Simulation summary

compound & symmetry & case & theory & remark & result & measured \\
\hline
ordered BaHf$_{0.5}$Zr$_{0.5}$O$_3$ & Fm-3m, cubic & - & PBE & - & CBM effective mass 0.49 m_e & - \\
Al$_2$NiCo & P2/m, monoclinic & - & MACE-MPA-0 (machine-learned potential) & - & mean atomic volume 12.3 Å³ per atom & - \\
HfAl$_2$BaO$_6$ & P4/mmm, tetragonal & - & LDA & - & calculated VBM–CBM gap 1.98 eV & - \\
tin dioxide & P6$_3$mc, hexagonal & +3% biaxial strain in the (0001) plane & PBE0@PBE & - & calculated direct band gap 3.041 eV & unstrained SnO2 (P42/mnm): band gap = 3.47 eV (298 K) \\
wurtzite zinc selenide & - & +1.5% biaxial strain in the (0001) plane, other dimensions held & MS2 & - & hole effective mass (harmonic mean over directions) 0.290 m_e; total energy per atom referenced to zero strain 4.338 meV atom⁻¹; mean in-plane normal stress in the tension-positive convention 2.169 GPa & unstrained ZnSe (zincblende, F-43m): hole mass = 0.6 m_e \\
1T-platinum diselenide & P-3m1, trigonal & -1% uniaxial strain along [1-100] & optB88-vdW & doubtful: it relaxed to a cell whose proportions differ from the given one's by over 8% & density of states within about 0.2 eV of the Fermi energy 0.170 states/eV per atom; total energy per atom referenced to zero strain 0.733 meV atom⁻¹; uniaxial stress (tension positive) -1.151 GPa & - \\
ordered InSe$_{0.5}$S$_{0.5}$ & P-6m2, hexagonal & +1% biaxial strain in the (0001) plane & vdW-DF-C09 & - & total energy per atom referenced to zero strain 1.366 meV atom⁻¹; mean in-plane normal stress in the tension-positive convention 0.771 GPa & - \\
sodium manganese dioxide & P-1, triclinic & -3% biaxial strain in the (001) plane & PBEsol & - & mean atomic volume 10.2 Å³ per atom & unstrained NaMnO2 (C2/m): volume = 10.70 Å³/atom (diffraction) \\